Formula & Space group & System & Method & Remark & Result & lab value \\
\hline
MoCoAl$_{10}$ & R-3 & - & r²SCAN & - & lattice constant a 4.856 Å; lattice constant c 25.91 Å & - \\
boron nitride & P-6m2 & atomically thin sheet, 2-layer & PBE0@PBE & - & calculated smallest direct gap 6.660 eV & BN (hexagonal layered, P63/mmc): smallest direct gap = 6.36 eV (film, 300 K, photocurrent excitation spectroscopy) \\
Sn$_5$S$_7$Se$_3$ & Cm & - & optB88-vdW & doubtful: it includes the strain energy of another functional's geometry & formation energy -0.40 eV per atom & - \\
PbGeS$_3$ & - & neutral lead vacancy in a sheet, periodic cell with 20 atoms & HSE & doubtful & calculated widest gap near the Fermi level 1.693 eV & - \\
boron arsenide & - & neutral arsenic antisite on the boron site in a sheet, periodic cell with 32 atoms & r²SCAN & - & height between the outermost atoms 1.406 Å; mean outward shift of the defect site's first shell of neighbours 0.039 Å; largest shift of a host atom 0.638 Å & - \\
Ba$_4$HfZrPb$_2$O$_{12}$ & I4/mmm & - & MACE-MPA-0 (machine-learned potential) & - & volume 15.8 Å³ per atom & - \\
LuGaO$_3$(11-20) surface & R3c & 5.4 Å thick layer & MACE-MPA-0+D3(BJ) (machine-learned potential) & - & surface energy 1.45 J/m² & - \\
WMo$_3$O$_{12}$ & Pm & phosphorus substitutional on oxygen (site 4 of 12), x_P = 4.17% & rVV10 & - & lattice constant a 3.919 Å; lattice constant b 3.726 Å; lattice constant c 15.04 Å; mean distance from the doped site to its nearest neighbour 2.237 Å; change in volume per atom 6.494 % & - \\